At the HSE level, Cs₄Zn₂SnSi in Amm2 shows a volume of 41.9 Å³ per atom.
According to HSE, InGa₄P₃As₂ in R3m (1.5 GPa) has a volume of 22.0 Å³ per atom.
According to GGA-PBEsol, In3Ga2AlP2As4 in P1 has an electron effective mass of 0.05 electron masses.
At the r²SCAN level, AlBN2 in P-4m2 (-4.5% uniaxial strain along [100], other dimensions held) shows a mean distance to the nearest neighbour of 1.675 Å, a shortest distance from B to its first shell of neighbours of 1.591 Å and a longest distance from B to its first shell of neighbours of 1.646 Å.
According to MACE-MPA-0 (machine-learned potential), InSbTe₂ in P4/mmm has a lowest optical phonon at the zone centre (negative if imaginary) of -60.39 cm⁻¹.
According to optB86b-vdW, SrNiSn₂Si in I4mm has a volume of 22.0 Å³ per atom.
According to r²SCAN-L, CaAgSeBr in R-3m (remark: doubtful: it includes the strain energy of another functional's geometry) has a formation energy of -1.46 eV per atom.
According to HISS, SeO2 in P42/mbc (+1.5% shear strain between [110] and [001]) has a theoretical band gap of 5.86 eV.
At the PET-OMat-S (machine-learned potential) level, LiZnP in P63mc shows a formation energy of -0.52 eV per atom.
At the GGA-PBEsol level, YNi₂SiAs in Fmm2 shows a volume of 14.9 Å³ per atom.
At the DFT-LDA level, V₅Ge in Cmmm (10 GPa) shows a volume of 12.1 Å³ per atom.
Experiment gives unstrained WO3 (P4/ncc) a volume of 13.74 Å³/atom (diffraction). At the PET-OMAD-S (machine-learned potential) level, tetragonal WO3 in P4/ncc (-1.5% uniaxial strain along [110]) shows a volume of 13.4 Å³ per atom.
Measurements on Sr2Cu2CoO2S2 (I4/mmm) find a volume of 15.68 Å³/atom (diffraction). At the MACE-MPA-0 (machine-learned potential) level, Sr₂Cu₂CoO₂S₂ in I4/mmm (remark: doubtful: it relaxed to a cell whose proportions differ from the given one's by over 8%) shows a volume of 16.0 Å³ per atom.
At the vdW-DF2 level, BaSc2Ag3 in P4/mmm shows a density of states within about 0.2 eV of the Fermi level of 0.946 states/eV per atom.
At the SevenNet-l3i5 (machine-learned potential) level, KRbAuBr₃I in Pm shows a volume of 41.5 Å³ per atom.
According to HSE, Ga₄NPAs₂ in Amm2 has a formation energy of -0.26 eV per atom.